{"formula": "chalcopyrite CuInS2", "xc": "PET-OMat-S (machine-learned potential)", "formation energy [eV/atom]": -0.49, "experiment": "formation enthalpy -221.7 kJ/mol"}
{"formula": "ordered In0.2Ga0.8P0.2As0.8", "sg": "R3m", "xc": "PBEsol", "elastic constant C44 [GPa]": 34.57, "Poisson's ratio (Hill average)": 0.257, "Vickers hardness (empirical estimate) [GPa]": 5.902, "longitudinal speed of sound in a polycrystal [km/s]": 4.802, "transverse speed of sound in a polycrystal [km/s]": 2.745, "elastic Debye temperature [K]": 318.4}
{"formula": "melilite-type Ba2CuGe2O7", "xc": "MACE-MPA-0 (machine-learned potential)", "volume [Å³/atom]": 17.0}
{"formula": "Cl6KRb2Ti", "sg": "R-3", "xc": "r²SCAN+D3(BJ)-ATM", "remark": "doubtful: it includes the strain energy of another functional's geometry", "energy of mixing from K3TiCl6 and Rb3TiCl6 in the R-3 structure [meV/atom]": -15.45}
{"formula": "In2Li3", "sg": "R-3m", "xc": "AM05", "volume [Å³/atom]": 18.7, "experiment": "volume 19.18 Å³/atom (diffraction)"}
{"formula": "ordered In0.25Al0.75P", "sg": "Cm", "case": "(010)-oriented surface, thickness t = 9.8 Å", "xc": "r²SCAN+D4", "electron affinity [eV]": 3.77}
{"formula": "Nb3PbSn2Zr3", "sg": "P-62m", "xc": "PBEsol+DMFT", "calculated band gap [eV]": 0.00}
{"formula": "Ga4Al2PSb2As3", "sg": "P1", "xc": "PET-OMat-S (machine-learned potential)", "formation energy [eV/atom]": -0.28}
{"formula": "2H-Te2W", "case": "Sc_W center, site fraction 1/8", "xc": "DD-RSH-CAM", "calculated widest gap near the Fermi level [eV]": 0.237, "calculated gap between filled and empty levels [eV]": 0.237, "experiment": "Te2W (1T' monolayer, Pmn21): band gap 0.06 eV (monolayer, film, ARPES)"}
{"formula": "ordered Cd0.25Hg0.25Zn0.5Te", "sg": "Pm", "xc": "r2SCAN", "lattice constant a [Å]": 7.395, "lattice constant b [Å]": 4.463, "lattice constant c [Å]": 7.725}
{"formula": "Ga6NbTi", "sg": "P4/mmm", "xc": "HSE12s", "density of states within about 0.4 eV of the Fermi level [states/eV per atom]": 0.200}
{"formula": "CsK2CdF5", "sg": "Immm", "xc": "SOGGA", "formation energy [eV/atom]": -2.52}